tetragonal HfZrMoNi (space group P4mm) / r2SCAN / volume 17.2 Å³/atom
NiSn (space group P63/mmc) / PBEsol / volume 16.8 Å³/atom; vs measured: volume 18.18 Å³/atom (diffraction)
tetragonal LaScIn (space group P4/nmm) / r2SCAN / volume 30.1 Å³/atom
rhombohedral YHBrI (space group R3m) / rVV10 / volume 24.6 Å³/atom
rhombohedral RbBiSe2 (space group R-3m) / PBEsol / volume 31.2 Å³/atom
trigonal In2NP (space group P3m1) / r2SCAN+D4 / volume 20.1 Å³/atom
tetragonal Rb2CaMgSb2 (space group P-4m2) / r2SCAN / volume 37.4 Å³/atom
tetragonal AgHg2GaSe4 (space group I-42m) / PET-OMat-S (machine-learned potential) / volume 28.2 Å³/atom
cubic Cs2CaCdBr6 (space group Fm-3m) / mBEEF / volume 37.0 Å³/atom
Ag4InSn (space group Amm2) / SevenNet-0 (machine-learned potential) / volume 20.1 Å³/atom
tetragonal FeCoPt2 (space group P4/mmm) / EAM (force field) / volume 12.9 Å³/atom
trigonal Ba3Au2Cd2As4 (space group P-3m1) / r2SCAN / volume 27.6 Å³/atom
V3Mo (space group C2/m) / PBEsol / volume 13.5 Å³/atom
tetragonal Ge2C (space group I4_1/amd) / GFN1-xTB (tight binding) / volume 16.5 Å³/atom
monoclinic Ca2SnGeSe4 (space group P2/m), biaxially strained by -1.5% in the (001) plane / r2SCAN / volume 25.5 Å³/atom
cubic MgZrAuZn (space group F-43m) / HSE06 / volume 18.2 Å³/atom
rhombohedral ordered Cd0.5Hg0.5Se (space group R3m) / r2SCAN / volume 29.2 Å³/atom
tetragonal ZnGa2SiAs4 (space group I-42m), biaxially strained by -1% in the (100) plane / OFR2 / volume 21.6 Å³/atom
FeRu3Ga12 (space group Amm2) / r2SCAN / volume 17.0 Å³/atom
orthorhombic RhAsTe (space group Pmn2_1) / LDA / volume 19.9 Å³/atom
rhombohedral Sr2Co3Ge (space group R-3m) / MACE-MPA-0 (machine-learned potential) / volume 18.0 Å³/atom
Sc2SSe2 (space group Immm) / MS0 / volume 23.8 Å³/atom
IrSi (space group P4/nmm) / MS2 / volume 13.7 Å³/atom; vs measured: IrSi (Pnma): volume 13.99 Å³/atom (diffraction)
tetragonal HfCuNi (space group I4mm) / AM05 / volume 14.1 Å³/atom